Calculated properties

We ran HSE06 on orthorhombic Al2In (Pmmn, No. 59) and found that its density of states within about 0.2 eV of the Fermi level is 0.375 states/eV per atom.
When rhombohedral Ti2In2N (R-3m, No. 166) is calculated with PET-MAD-S 1.6 (machine-learned potential) (remark: without LO-TO splitting), the top optical phonon is 536 cm-1.
We ran GGA-PBEsol on tetragonal RbBe4As3 (P4/mmm, No. 123) and found that its lowest optical phonon at the zone centre (negative if imaginary) is 64.58 cm⁻¹.
When SrAgZnGa (R3m) is calculated with MACE-MPA-0 (machine-learned potential), the volume is 24.6 Å³/atom.
When monoclinic LuHf3Pd4 (Cm, No. 8) is calculated with r²SCAN, the density of states within about 0.4 eV of the Fermi level is 0.621 states/eV per atom and the energy of mixing from LuPd and HfPd in the Cmcm structure is 14.62 meV/atom.
When triclinic I8BrCl3 (P1, No. 1) (-0.75% isotropic strain within the (100) plane) is calculated with HSE06+D3(BJ) (remark: without LO-TO splitting), the top optical phonon is 341 cm-1.
We ran PET-OMAD-S+D3(BJ) (machine-learned potential) on trigonal HfSSe (P3m1, No. 156) (+1% isotropic strain within the (0001) plane) and found that its energy relative to the unstrained cell is 1.837 meV/atom and its mean in-plane stress, positive in tension is 1.366 GPa.
Experimentally, ZrAl (Cmcm) has a formation enthalpy of -85 kJ/mol. When tetragonal ZrAl (P4/mmm, No. 123) is calculated with r²SCAN, the energy of formation is -0.49 eV/atom.
When tetragonal Mg2Pb2SeTe3 (P-4m2, No. 115) is calculated with r²SCAN, the mean electron mass is 0.67 m_e.
When Ti2MoNi (P4/mmm) is calculated with r²SCAN, the bulk modulus is 171 GPa.
When Mg3La3AlGa2Si3 (C2) is calculated with mBEEF, the density of states within about 0.4 eV of the Fermi level is 0.367 states/eV per atom.
When Pt2Cu5Ni (I4/mmm) (-1% biaxial strain in the (100) plane) is calculated with HSEsol (remark: doubtful: the average over energy may be far from the value at the Fermi level itself, and can even change the other way), the density of states within about 0.2 eV of the Fermi level is 0.346 states/eV per atom.
When monoclinic Ba2Ca2Au4As3P (Cm, No. 8) (at a pressure of 2 GPa) is calculated with PET-MAD-S 1.6 (machine-learned potential) (remark: without LO-TO splitting), the top optical phonon is 257 cm-1.
When tetragonal Cs2BiOF5 (I4mm, No. 107) is calculated with GGA-PBEsol, the lowest optical phonon at the zone centre (negative if imaginary) is 20.10 cm⁻¹, the mean electronic relative permittivity is 2.330, the long-wavelength refractive index (mean over directions) is 1.526 and the birefringence (extraordinary less ordinary index) is 0.032.
When NiCoO2 (R-3m) (+1.2% biaxial strain in the (0001) plane) is calculated with r²SCAN, the lowest optical phonon at the zone centre (negative if imaginary) is 195.8 cm⁻¹.
When monoclinic Mg2Zn2SnGeO8 (C2/m, No. 12) is calculated with MACE-MPA-0+D3(BJ) (machine-learned potential), the volume is 11.1 Å³/atom.
When monoclinic Mg2AuInSe4 (Cm, No. 8) is calculated with PET-MAD-S 1.6 (machine-learned potential), the energy of formation is -0.91 eV/atom.
When monoclinic InGaSc4N6 (Cm, No. 8) is calculated with HSE06, the calculated band gap is 2.63 eV.
When hexagonal V2CGe (P6_3/mmc, No. 194) is calculated with revTPSS, the density of states within about 0.2 eV of the Fermi level is 0.635 states/eV per atom.
When cubic Ni4SnSiO8 (F-43m, No. 216) is calculated with r²SCAN, the net moment is 0.57 μB/atom.
We ran PET-OMat-S (machine-learned potential) on rhombohedral Cd6HgTe7 (R3m, No. 160) and found that its elastic constant C44 is 11.05 GPa, its Poisson's ratio (Hill average) is 0.333, its longitudinal speed of sound in a polycrystal is 2.976 km/s, its transverse speed of sound in a polycrystal is 1.490 km/s and its elastic Debye temperature is 150.0 K.
When rhombohedral MgLa2ZrO6 (R3, No. 146) is calculated with GGA-PBEsol (remark: without LO-TO splitting), the top optical phonon is 689 cm-1.
When rhombohedral InB4P5 (R3m, No. 160) is calculated with r²SCAN, the lowest optical phonon at the zone centre (negative if imaginary) is 38.11 cm⁻¹.
We ran r²SCAN on orthorhombic MgCdZn2O4 (Cmmm, No. 65) and found that its energy of formation is -1.76 eV/atom.
Experiment gives unstrained BaTiO3 (R3m) a highest zone-centre phonon of 522 cm⁻¹ (single crystal, Raman scattering). When rhombohedral barium titanate (uniaxial strain ε = -2.4% along [1-100]) is calculated with GGA-PBEsol (remark: without LO-TO splitting), the top optical phonon is 521 cm-1.
We ran r²SCAN on Cd5S4Se (Cm) and found that its energy of formation is -0.81 eV/atom.
When cubic Zn2Ge (Fm-3m, No. 225) is calculated with HISS, the density of states within about 0.2 eV of the Fermi level is 0.140 states/eV per atom, the shear modulus (Hill average) is 31.97 GPa, the Young's modulus (Hill average) is 83.79 GPa, the elastic constant C11 is 103.3 GPa, the elastic constant C12 is 58.87 GPa and the elastic constant C44 is 40.82 GPa.
When Li4CuPBrCl (Imm2) is calculated with PET-OMat-S (machine-learned potential), the energy of formation is -1.04 eV/atom.
We ran r²SCAN+D3(BJ) on Sb2BiPTe2Se4 (Cm) and found that its highest zone-centre vibration of the computed cell is 347.1 cm⁻¹.
When CdHg3Se2Te2 (Cmm2) is calculated with GGA-PBEsol, the energy of formation is -0.24 eV/atom.
We ran HSE06 on monoclinic mercury(II) cyanamide (P2_1/c, No. 14) (uniaxial strain ε = -1.2% along [001]) and found that its calculated band gap is 3.19 eV.
We ran evGW0@PBEsol on monoclinic Rb2YBiTe4 (P2/m, No. 10) and found that its calculated smallest direct gap is 2.425 eV.